{"formula": "Cs3TlBr4", "sg": "P2/c", "xc": "r²SCAN", "r²SCAN bandgap excluding SOC [eV]": 4.28}
{"formula": "Ba1 Hf1 O6 Sn1 Sr1", "sg": "F-43m, No. 216", "xc": "r²SCAN", "r²SCAN bandgap excluding SOC [eV]": 4.88}
{"formula": "Al1 As2 O7 Rb1", "sg": "P-1, No. 2", "xc": "r²SCAN", "r²SCAN bandgap excluding SOC [eV]": 4.20}
{"formula": "O4 Se3 Sr4", "sg": "Pm, No. 6", "xc": "r²SCAN", "r²SCAN bandgap excluding SOC [eV]": 2.87}
{"formula": "Cl3 I1 Mg2", "sg": "P-3m1, No. 164", "xc": "r²SCAN", "r²SCAN bandgap excluding SOC [eV]": 5.38}
{"formula": "calcium perrhenate", "sg": "P-3m1, No. 164", "xc": "r²SCAN", "r²SCAN bandgap excluding SOC [eV]": 4.39}
{"formula": "Fe1 H8 Mg2 Na2", "sg": "Pbam, No. 55", "xc": "r²SCAN", "r²SCAN bandgap excluding SOC [eV]": 2.36}
{"formula": "Cu1 La1 Te2", "sg": "P2/m, No. 10", "xc": "r²SCAN", "r²SCAN bandgap excluding SOC [eV]": 0.73}
{"formula": "yttrium scandate", "sg": "R-3, No. 148", "xc": "r²SCAN", "r²SCAN bandgap excluding SOC [eV]": 5.01, "experimental value": "YScO3 (amorphous): band gap 6.0 eV (film)"}
{"formula": "Ba2 In1 Se5 Y1", "sg": "Cmc21, No. 36", "xc": "r²SCAN", "r²SCAN bandgap excluding SOC [eV]": 1.60, "experimental value": "band gap 2.31 eV (powder, diffuse reflectance)"}
{"formula": "Al2 Mg2 Se5", "sg": "P-3m1, No. 164", "xc": "r²SCAN", "r²SCAN bandgap excluding SOC [eV]": 1.85}
{"formula": "K1 O2 Rb1 Tl2", "sg": "Cm, No. 8", "xc": "r²SCAN", "r²SCAN bandgap excluding SOC [eV]": 1.55}
{"formula": "SmSI-type hafnium nitride chloride", "xc": "r²SCAN", "r²SCAN bandgap excluding SOC [eV]": 2.49, "experimental value": "band gap 3.5 eV (β, indirect, approximate)"}
{"formula": "C8H9BrN2O", "sg": "P21", "xc": "r²SCAN", "r²SCAN bandgap excluding SOC [eV]": 3.89}
{"formula": "Ba1 O8 P2 Zn2", "sg": "P21/c, No. 14", "xc": "r²SCAN", "r²SCAN bandgap excluding SOC [eV]": 4.81}
{"formula": "C10H10O4S2", "sg": "P-1, No. 2", "xc": "r²SCAN", "r²SCAN bandgap excluding SOC [eV]": 3.04}
{"formula": "F4 O1 Rb2 S1", "sg": "Cmcm, No. 63", "xc": "r²SCAN", "r²SCAN bandgap excluding SOC [eV]": 5.32}
{"formula": "Ba3 Br4 F4 Pb1", "sg": "P4mm, No. 99", "xc": "r²SCAN", "r²SCAN bandgap excluding SOC [eV]": 4.28}
{"formula": "potassium thiobenzoate", "sg": "C2/c, No. 15", "xc": "r²SCAN", "r²SCAN bandgap excluding SOC [eV]": 2.62}
{"formula": "Au1 K1 P1 S1 Se2", "sg": "C2/m, No. 12", "xc": "r²SCAN", "r²SCAN bandgap excluding SOC [eV]": 1.35}
{"formula": "Ba1 Se1 Te1", "sg": "Cc, No. 9", "xc": "r²SCAN", "r²SCAN bandgap excluding SOC [eV]": 0.77}
{"formula": "Cl8 O3 P2 Sn1", "sg": "P-1, No. 2", "xc": "r²SCAN", "r²SCAN bandgap excluding SOC [eV]": 3.82}
{"formula": "CsUVO6", "sg": "P21/c", "xc": "r²SCAN", "r²SCAN bandgap excluding SOC [eV]": 2.43}
{"formula": "Cu2 Ge3 Te4", "sg": "C2/m, No. 12", "xc": "r²SCAN", "r²SCAN bandgap excluding SOC [eV]": 0.26}